CrSBr, atomically thin sheet by PBEsol+U => magnetic moment 1.00 μ_B/atom
monoclinic CoLiF$_4$ (P2$_1$/c), uniaxial strain ε = +2% along [010] by revPBE => magnetic moment 0.00 μ_B/atom
trigonal CrCuTe$_2$ (P$\bar{3}$m1) by DFT (PBEsol) => magnetic moment 0.78 μ_B/atom
hexagonal AgCo (P$\bar{6}$m2), cell parameters taken from CoCu by DFT (PBEsol) => magnetic moment 0.75 μ_B/atom
tetragonal RuSrO$_3$ (I4/mcm) by DFT (LDA) => magnetic moment 0.23 μ_B/atom; vs lab value: RuSrO3 (orthorhombic distorted perovskite (GdFeO3 type), Pnma): saturation moment per atom 0.28 μB (high-field magnetization)
orthorhombic AlNi$_3$Fe$_3$Sb (Amm2), -1.5% (001) biaxial strain by DFT (PBE) => magnetic moment 0.78 μ_B/atom
VPtS₄ (C2/m, No. 12), at the lattice parameters of VPtSe₄ by PBE+D3(BJ) => magnetic moment 0.19 μ_B/atom
Co7Ni (Pmm2), +0.75% biaxial strain in the (001) plane by DFT (r2SCAN) => magnetic moment 1.63 μ_B/atom
tetragonal AlNi$_6$Ge (P4/mmm), +1.2% shear, axes [001] and [110] by DFT (PBE) => magnetic moment 0.11 μ_B/atom
tetragonal Ni$_2$PtCo$_9$ (P4/mmm) by DFT (LDA) => magnetic moment 1.34 μ_B/atom
cubic SnNiRhMn (F$\bar{4}$3m), +3% (111) biaxial strain by DFT (LDA) => magnetic moment 1.04 μ_B/atom; vs lab value: unstrained SnNiRhMn (L2_1 Heusler, Fm-3m): saturation moment per atom 1.01 μB
orthorhombic Co$_3$Ir (Cmmm) by DFT (PBE) => magnetic moment 1.31 μ_B/atom
hexagonal MnAs (P6$_3$/mmc), input structure in space group P63/mmc by DFT (r2SCAN) => magnetic moment 1.84 μ_B/atom; vs lab value: saturation moment per atom 1.7 μB (NiAs type)
cubic NiCdAg$_3$Se$_4$ (P$\bar{4}$3m), +1% strain along [001], no Poisson relaxation by DFT (LDA) => magnetic moment 0.10 μ_B/atom
Li2Cr3TeO8 (R-3m), +2.25% biaxial strain in the (10-10) plane by DFT (PBEsol) => magnetic moment 0.57 μ_B/atom
monoclinic CuAu$_2$Co (C2/m) by DFT (LDA) => magnetic moment 0.41 μ_B/atom
cubic Fe$_3$Sb$_4$O$_6$F$_6$ (I$\bar{4}$3m) by PBE+U => magnetic moment 0.63 μ_B/atom
orthorhombic TaCrO$_4$ (Cmmm) by PBEsol+U => magnetic moment 0.50 μ_B/atom
orthorhombic Mn$_2$LiNaS$_4$ (Pmm2), -0.5% (001) biaxial strain by DFT (PBE) (remark: not the ground state) => magnetic moment 0.98 μ_B/atom
BeFeNi2 (P4/mmm), +0.75% biaxial strain in the (001) plane by DFT (PBEsol) => magnetic moment 0.79 μ_B/atom
monoclinic SnCo$_2$KF$_9$ (C2/c) by PBE+U => magnetic moment 0.00 μ_B/atom
tetragonal WNiSr$_2$O$_6$ by DFT (LDA) => magnetic moment 0.20 μ_B/atom
orthorhombic NiPdPtFe (Pmmm), +2% strain along [010], no Poisson relaxation by DFT (LDA) => magnetic moment 1.16 μ_B/atom
orthorhombic FeMnBaO$_4$ (Cmc2$_1$) by DFT (r2SCAN) => magnetic moment 0.00 μ_B/atom